Calculations on MgFePt₂ [P4/mmm] ((001) in-plane biaxial strain of -0.5%) with r2SCAN yield an average volume per atom of 14.6 Å³ per atom. Calculations on Pt₇Cu [Fm-3m] with EAM (force field) yield an average volume per atom of 14.5 Å³ per atom. Experimentally, it has a volume of 14.77 Å³/atom (diffraction). With MACE-MPA-0 (machine-learned potential), we obtain for Sr₆ZrO₈ [Fm-3m] (uniaxial strain ∥ [111]: +4.5%) an average volume per atom of 18.3 Å³ per atom. With HSE06, we obtain for ordered NbW₀.₅Mo₀.₅ [P4/mmm] an average volume per atom of 16.5 Å³ per atom. Calculations on TiVGe₄ [F222] with HSE06 yield an average volume per atom of 14.9 Å³ per atom. Calculations on Ga₃AlN₃P [R3m] ((0001) in-plane biaxial strain of -1%) with r2SCAN yield an average volume per atom of 13.0 Å³ per atom. With PBEsol, we obtain for MoPd2Zn [I4/mmm] an average volume per atom of 14.3 Å³ per atom. Calculations on Sr2CdO3 [P-3m1] with r2SCAN yield an average volume per atom of 15.7 Å³ per atom. With HSE06, we obtain for ScHfN [P-6m2] an average volume per atom of 15.5 Å³ per atom. With SOGGA, we obtain for AuCuGa₂Te₄ [I-42m] an average volume per atom of 27.8 Å³ per atom. Calculations on Au₂N₂C₂SO [Pm] ((001) in-plane biaxial strain of +3%) with rVV10 yield an average volume per atom of 18.5 Å³ per atom. Calculations on BaSrMnTeO₆ [F-43m] with HSE06 (remark: not the ground state) yield an average volume per atom of 13.5 Å³ per atom. Calculations on SnHg₃ZnS₅ [R3m] with PBEsol yield an average volume per atom of 25.3 Å³ per atom. Calculations on alpha-Ga2O3 [R-3c] with GFN1-xTB (tight binding) yield an average volume per atom of 10.4 Å³ per atom. In experiments on Ga2O3 (C2/m), the volume is 10.44 Å³/atom (273 K, diffraction). Calculations on Nb₃Rh [Fm-3m] with LDA yield an average volume per atom of 16.0 Å³ per atom. Experimentally, Nb3Rh (Pm-3n) has a volume of 16.73 Å³/atom (diffraction). Calculations on In₄Ga₃N₂As₅ [R3m] with PBEsol yield an average volume per atom of 22.3 Å³ per atom. Calculations on WTe2 [R3m] with r²SCAN+rVV10 yield an average volume per atom of 26.0 Å³ per atom. Calculations on Ca2Ta2O7 [Fd-3m] (-1.5% uniaxial strain along [111]) with r2SCAN yield an average volume per atom of 12.8 Å³ per atom. As measured, unstrained Ca2Ta2O7 (Fd-3m) has a volume of 12.67 Å³/atom (diffraction). Calculations on Rb₂PdAsP [P2₁/m] with rev-vdW-DF2 yield an average volume per atom of 29.6 Å³ per atom. Calculations on ordered Sr₀.₅Ca₀.₅O [P4/nmm] (superlattice period 2 + 2) with revTPSS yield an average volume per atom of 15.8 Å³ per atom. With HISS, we obtain for ordered Sn₀.₅Ge₀.₂Si₀.₃ [Imm2] ((100) in-plane biaxial strain of -2.4%) an average volume per atom of 26.2 Å³ per atom. Calculations on Rb₂TlI₃ [Immm] with SOGGA yield an average volume per atom of 45.4 Å³ per atom. Calculations on TiP [P-6m2] with PBEsol yield an average volume per atom of 15.3 Å³ per atom. Calculations on anticotunnite Li₂O (uniaxial strain ∥ [100]: +0.8%) with HSE06 yield an average volume per atom of 7.6 Å³ per atom. Measurements on unstrained Li2O (Fm-3m) find a volume of 8.19 Å³/atom (diffraction). With SCAN+rVV10, we obtain for TiSnPtSe₆ [P312] (under 1.5 GPa) an average volume per atom of 23.1 Å³ per atom. Calculations on MgZn₂O₃ [I4/mmm] with r2SCAN yield an average volume per atom of 9.6 Å³ per atom. With BLYP, we obtain for NaRuF₆ [R-3] ((0001) in-plane biaxial strain of +1%) an average volume per atom of 14.5 Å³ per atom. With HSE06, we obtain for Pt₄Au [C2/m] an average volume per atom of 15.6 Å³ per atom. With PBEsol, we obtain for alpha-SnS [Pnma] (at 4.5 GPa) an average volume per atom of 21.5 Å³ per atom. In the lab, SnS (Pnma) at ambient pressure shows a volume of 24.31 Å³/atom (diffraction). With PBEsol, we obtain for LaTaN₂S [P4mm] an average volume per atom of 17.5 Å³ per atom. With LDA, we obtain for HfTe [P6₃mc] an average volume per atom of 25.6 Å³ per atom. Calculations on VWCu₂ [Cmmm] with rMS-RPBEl yield an average volume per atom of 13.1 Å³ per atom.